Calculated properties

HSE06 hybrid DFT gives MnPdSeS₃ (Cm) (+1.6% uniaxial strain along [010], other dimensions held) a maximum atom-resolved spin moment of 3.588 Bohr magnetons.

AM05 predicts that CdHg₂ZnS₄ (P3m1) (remark: without LO-TO splitting) has a highest phonon wavenumber at q = 0 (without LO–TO splitting) of 319 cm-1.

HSE03 predicts that VSn₃Se₅Te₃ (P3m1) has a net spin moment of 0.1 μ_B/atom.

MACE-MPA-0 (machine-learned potential) gives Co₂Ni₂GeSi (P4mm) (on the lattice of Pt2Ni2GeSi) an incompressibility of 84 GPa.

r2SCAN meta-GGA predicts that Cu4AlInS6 (Cm) has a length of lattice vector a of 6.520 Å, a unit-cell parameter b of 11.36 Å, a length of lattice vector c of 6.525 Å, a density ρ of 4.296 g/cm^3, a mean NN distance of 2.278 Å and a conventional unit cell angle β of 109.8 degrees.

EAM (force field) predicts that Ta₅Pd₂ (I4/mmm) (+1.2% uniaxial strain along [100]) has a V/N of 18 Å³/atom.

HSE06+D3 gives C₇H₉NO₂S (P1) (at 2 GPa) a V/N of 9 Å³/atom. Experiment gives C7H9NO2S (P1) at ambient pressure a volume of 10.14 Å³/atom (295 K, diffraction).

r2SCAN meta-GGA gives CoNiGeSi (Pm) (+0.5% biaxial strain in the (001) plane) a longest Si–X distance (X = first-shell neighbor) of 2.380 Å and a strain along the (001) plane normal of -0.460 %.

DFT (PBEsol) predicts that La₂O₂Cl₅ (Cmmm) has an electronic density of states near the Fermi level (within about 0.2 eV) of 0.246 states/eV per atom.

MVS predicts that MnPt (Pmma) has a calculated band-gap energy of 0.0 eV. When MnPt (P4/mmm) is measured, the band gap is 0 eV (metallic, no gap).

PET-OMat-S (machine-learned potential) gives Ti₇Ga₂O₆ (C2/m) a V/N of 12 Å³/atom.

r2SCAN meta-GGA gives Au4In3Sn2Sb (P3m1) a ΔHf of -0.2 eV atom⁻¹.

DFT-LDA gives C₁₂H₁₂I₄CuN₂ (P1̄) (remark: doubtful: it includes the strain energy of another functional's geometry) a ΔHf of -0.1 eV atom⁻¹.

vdW-DF-C09 predicts that Sr₂PtAuIn₁₂ (I4/mmm) has a calculated band-gap energy of 0.0 eV.

PET-OMat-S (machine-learned potential) predicts that HfZr₃Mo₂Si₄ (Immm) has an incompressibility of 159 GPa.

DFT-LDA predicts that CrMnO₂F₂ (Cmmm) has a net spin moment of 1.2 μ_B/atom.

r2SCAN meta-GGA gives Pb₅HgSSe₅ (R3) a ΔHf of -0.5 eV atom⁻¹.

DFT-LDA gives a 2D sheet of ScGeBiTe₄ (+0.75% biaxial strain in its plane) a directional harmonic mean hole mass ⟨1/mh*⟩⁻¹ of 0.513 mₑ.

PBEsol+DMFT gives alpha-MoB₂ (P6/mmm) a largest screened d-shell local moment in the paramagnetic phase of 0.148 Bohr magnetons, an instantaneous d-shell moment (maximum over sites) of 1.745 Bohr magnetons and an effective mass enhancement of 1.134.

DFT-LDA predicts that Li₄Zn₃ (I4/mmm) (remark: doubtful: it includes the strain energy of another functional's geometry) has a ΔHf of -0.1 eV atom⁻¹.

DFT (PBEsol) gives MgAlSc₈Cd₂Zn₄ (P2/m) a ΔHf of -0.3 eV atom⁻¹.

DFT (PBEsol) predicts that HfRh4Ag2Si (P4/mmm) has a frequency of the lowest Γ-point optical mode (negative values denote imaginary frequencies) of 83.39 cm-1.

TPSS gives Na₃AlF₆ (I4/mmm) (at 20 GPa) a V/N of 11 Å³/atom. When Na3AlF6 (P21/c) at ambient pressure is measured, the volume is 11.75 Å³/atom (diffraction).

HSE06@PBE predicts that GaAl₂Sb₃ (P3m1) has a calculated Eg^dir of 1.133 eV.

r2SCAN meta-GGA gives Ta₆CP₅ (Amm2) an electronic density of states near the Fermi level (within about 0.4 eV) of 0.249 states/eV per atom.

HSE06 hybrid DFT gives Mn₂C (Pnnm) (spins up-up-down-down) (remark: doubtful: it includes the strain energy of another functional's geometry) an energy relative to the solution from a ferromagnetic initial guess of 370.0 meV per Mn atom.

SCAN gives SrLaSn₄ (P2/m) (remark: doubtful: it includes the strain energy of another functional's geometry) a ΔHf of -0.6 eV atom⁻¹.

DFT (PBEsol) predicts that RhPdIn₂ (Fm3̄m) has a ΔHf of -0.5 eV atom⁻¹.

MACE-MPA-0 (machine-learned potential) gives Mg₃Ni₃P₄ (P4̄3m) a frequency of the lowest Γ-point optical mode (negative values denote imaginary frequencies) of 89.05 cm-1.

DFT (PBEsol) gives CrB-type NbB a V/N of 11 Å³/atom. Experimentally, it has a volume of 11.39 Å³/atom (diffraction).

HSE06+D3 gives Sb7PS12 (Pm) a length of lattice vector a of 11.21 Å, a unit-cell parameter b of 3.754 Å, a length of lattice vector c of 11.52 Å, a density ρ of 4.346 g/cm^3, a mean NN distance of 2.436 Å and a conventional unit cell angle β of 90.76 degrees.

DFT-LDA predicts that Hf₄Mo (R3̄m) (on the lattice of Ta4Mo) has an electronic density of states near the Fermi level (within about 0.2 eV) of 0.927 states/eV per atom.